When WP2 (Cmc21) (+4.5% shear strain between [001] and [100]) is calculated with r2SCAN, the density of states within about 0.2 eV of the Fermi level is 0.168 states/eV per atom, the energy relative to the unstrained cell is 15.36 meV/atom and the shear stress is 7.338 GPa.
When ordered Zr<sub>4</sub>CuAs<sub>0.5</sub>P<sub>0.5</sub> (P4/m) (under 10 GPa) is calculated with r2SCAN, the change in volume is -6.821 %.
Measurements on CuPS3 (P42/mnm) find a = 5.256, c = 15.066 Å (X-ray diffraction). When CuPS<sub>3</sub> (P4<sub>2</sub>/mnm) is calculated with HSE06, the lattice constant a is 5.429 Å, the lattice constant c is 14.85 Å, the density is 2.893 g/cm³, the mean distance to the nearest neighbour is 2.087 Å, the shortest distance from P to its first shell of neighbours is 2.004 Å and the longest distance from P to its first shell of neighbours is 2.104 Å.
We ran SevenNet-0 (machine-learned potential) on Ti<sub>2</sub>RuAl<sub>2</sub> (R3m) and found that its volume is 15.9 Å³/atom.
When Ru<sub>3</sub>OsTe<sub>4</sub>Se<sub>4</sub> (C2/m) (uniaxial [100] strain of +1.5%) is calculated with PBEsol, the computed band gap is 0.00 eV.
We ran HSE06 on Au<sub>4</sub>Ge (I4/m) and found that its bulk modulus is 128 GPa.
We ran PBEsol on ordered Ba<sub>0.5</sub>Sr<sub>0.5</sub>RuRh<sub>2</sub>In<sub>4</sub> (P2/m) and found that its formation energy is -0.28 eV/atom.
When MnFe<sub>2</sub>Co<sub>4</sub>Ni<sub>2</sub> (P3m1) is calculated with HSE06, the computed band gap is 0.00 eV.
We ran PBEsol on In<sub>2</sub>AlP<sub>2</sub>As (P3m1) and found that its formation energy is -0.28 eV/atom.
We ran SevenNet-l3i5 (machine-learned potential) on Pt<sub>3</sub>GeS<sub>4</sub> (Pmm2) (remark: doubtful: it relaxed to a cell whose proportions differ from the given one's by over 8%) and found that its formation energy is -0.07 eV/atom.
When Ca3RuFe2O9 (P4/mmm) (on the lattice of Sr3RuFe2O9) is calculated with HSE06, the largest spin moment on one atom is 3.820 μB.
We ran PBEsol on PbFe<sub>2</sub>Cl<sub>6</sub> (P-31m) and found that its net magnetic moment is 0.89 μB/atom.
When MgCd<sub>2</sub>SSe<sub>2</sub> (Imm2) is calculated with vdW-DF2, the shear modulus (Hill average) is 14.58 GPa, the Young's modulus (Hill average) is 39.72 GPa, the Poisson's ratio (Hill average) is 0.362, the longitudinal speed of sound in a polycrystal is 4.001 km/s and the transverse speed of sound in a polycrystal is 1.863 km/s.
When Ni<sub>3</sub>Au<sub>4</sub> (I4/mmm) (uniaxial [100] strain of -1.2%) is calculated with PET-OMat-S (machine-learned potential), the energy relative to the unstrained cell is 0.220 meV/atom and the uniaxial stress, positive in tension is -0.442 GPa.
When hcp cobalt metal is calculated with PET-OMat-S (machine-learned potential), the energy relative to the Pm-3n structure is -100.3 meV/atom.
We ran HSEsol+SOC on Lu2TeS (R3m) and found that its computed band gap is 0.00 eV.
When Y<sub>2</sub>As (P4/nmm) is calculated with SCAN (remark: doubtful: it includes the strain energy of another functional's geometry), the formation energy is -1.06 eV/atom.
When Cd<sub>3</sub>MnS<sub>2</sub>Se<sub>2</sub> (R-3m) is calculated with N12, the net magnetic moment is 0.60 μB/atom.
We ran rev-vdW-DF2 on SnF<sub>2</sub>O<sub>3</sub>S<sub>2</sub> (P3<sub>1</sub>21) and found that its formation energy is -1.26 eV/atom.
When Pb<sub>2</sub>OPo (P4/nmm) is calculated with PBEsol, the hole mass (harmonic mean over directions) is 0.178 m_e.
When Sc4SiPS2 (Cccm) is calculated with PBEsol, the density of states within about 0.4 eV of the Fermi level is 0.264 states/eV per atom and the energy relative to the I-4m2 order is 2.752 meV/atom.
When ordered Cd<sub>0.6</sub>Zn<sub>0.4</sub>Te<sub>0.8</sub>Se<sub>0.2</sub> (Cm) (under 6 GPa) is calculated with vdW-DF, the hole mass (harmonic mean over directions) is 0.213 m_e.
In experiments on unstrained NaUO4 (R-3m), a = 3.954, c = 17.66 Å (diffraction). We ran r2SCAN on NaUO<sub>4</sub> (R-3m) ((0001) in-plane biaxial strain of +2.4%) and found that its lattice constant a is 4.074 Å, its lattice constant c is 17.08 Å, its density is 6.595 g/cm³, its mean distance to the nearest neighbour is 2.131 Å, its shortest distance from O to its first shell of neighbours is 1.840 Å and its longest distance from O to its first shell of neighbours is 2.358 Å.
We ran PBEsol on Rh<sub>4</sub>PtNi (Pm) and found that its volume is 13.4 Å³/atom.